Computed values

Al2Ba2OP2 (space group #139) by MACE-MPA-0 (machine-learned potential) (remark: without LO-TO splitting) -> maximum zone-center phonon frequency (no LO-TO splitting) 318 cm⁻¹
AuCuK2Se2 (space group #12), in the unit cell of Rb2AuCuSe2 by SG4 -> arithmetic mean of the Voigt and Reuss shear moduli 5.41 GPa, E_VRH 13.68 GPa, Poisson's ratio from the Hill-averaged bulk and shear moduli 0.265, polycrystalline longitudinal sound velocity 2.050 km/s, polycrystalline shear wave velocity 1.159 km/s
H3Se2 (space group #1), pressure: 3 GPa by r2SCAN+D3(BJ) -> electron effective mass 0.32 m_e
C40H60N2O6 (space group P-1), at 1 GPa by HSE06+D3(BJ) -> theoretical bandgap 1.72 eV; vs experiment: C40H60N2O6 (P-1): optical gap 1.91 eV (film, optical absorption)